Computed values

SevenNet-0 (machine-learned potential) predicts that the scandium gallium hydride Sc3GaH12 [R-3m] has a mean atomic volume of 15 Å³ per atom. DFT-PBEsol gives zinc-blende AlP [F-43m] a mean atomic volume of 20 Å³ per atom. DFT (LDA) gives KIn2CP [P4mm] (remark: doubtful: it relaxed to a cell whose proportions differ from the given one's by over 8%) a mean atomic volume of 24 Å³ per atom. DFT-PBEsol gives the cobalt manganese sulfide Co3Mn2S2 [R-3m] (ε_biax = -3% in the (0001) plane) a mean atomic volume of 12 Å³ per atom. MACE-MPA-0 (machine-learned potential) gives FeCoMn2 intermetallic [F-43m] (ε_biax = -1% in the (111) plane) a mean atomic volume of 11 Å³ per atom. DFT-PBE predicts that CdCuGe2O6 [R3] has a mean atomic volume of 11 Å³ per atom. rVV10 gives B1 PbSe a mean atomic volume of 30 Å³ per atom. When it is measured, the volume is 28.71 Å³/atom (diffraction). PET-OMat-S+D3(BJ) (machine-learned potential) gives Al2PAs [R3m] (ε_biax = +2.4% in the (0001) plane) a mean atomic volume of 22 Å³ per atom. PET-OMat-S (machine-learned potential) gives the barium cadmium antimonide BaCd2Sb2 [Cmc2_1] a mean atomic volume of 33 Å³ per atom. DFT-PBEsol gives the tungsten nitride WN [P6_3/mmc] a mean atomic volume of 10 Å³ per atom. Measurements on WN (P-6m2) find a volume of 10.23 Å³/atom (diffraction). PET-OMAD-S+D3(BJ) (machine-learned potential) predicts that Al3P2As [P3m1] has a mean atomic volume of 21 Å³ per atom. MACE-MPA-0 (machine-learned potential) gives the sodium chromium selenide NaCrSe2 [R-3m] ([1-100] axis strained uniaxially by -0.75%) a mean atomic volume of 21 Å³ per atom. Measurements on unstrained NaCrSe2 (R-3m) find a volume of 20.34 Å³/atom (4 K, diffraction). MACE-MPA-0 (machine-learned potential) predicts that CoV2RuO6 [R3] (+2% biaxial strain in the (0001) plane) has a mean atomic volume of 11 Å³ per atom. DFT-PBE gives Tl2Au2SnS4 [Ibam] a mean atomic volume of 28 Å³ per atom. MACE-MPA-0 (machine-learned potential) predicts that LaSrRbTeO6 [F-43m] has a mean atomic volume of 16 Å³ per atom. PET-OMat-S (machine-learned potential) predicts that zinc-blende ZnS (ε_biax = -1.5% in the (001) plane) has a mean atomic volume of 20 Å³ per atom. When unstrained ZnS (F-43m) is measured, the volume is 19.84 Å³/atom (diffraction).